DFT results

Crystal	Space group	Theory	Calculated band-gap energy [eV]	experimental value
TaNS	Pmmn	r2SCAN+D4	1.14	-
TiPN₃	C2/c, #15	DFT-HSE06	2.44	-
Ba₂GeS₄	Pnma, #62	DFT-HSE06	3.37	-
BaPtSi3	I4mm	DFT-r2SCAN	0.00	band gap = 0 eV (a metal, no gap)